ZrSnSe3 (Pnma): theory against experiment

Band gap: calculated: HSE 1.19 eV; r2SCAN+rVV10 0.88 eV; HSE06+D3 0.97 eV; r²SCAN 0.97 eV; G0W0 with spin-orbit coupling 1.56 eV | expt.: 1.07 eV (orthorhombic needle-like phase, powder, diffuse reflectance); 1.0 eV (orthorhombic needle-like phase, single crystal, 300 K, spectroscopic ellipsometry)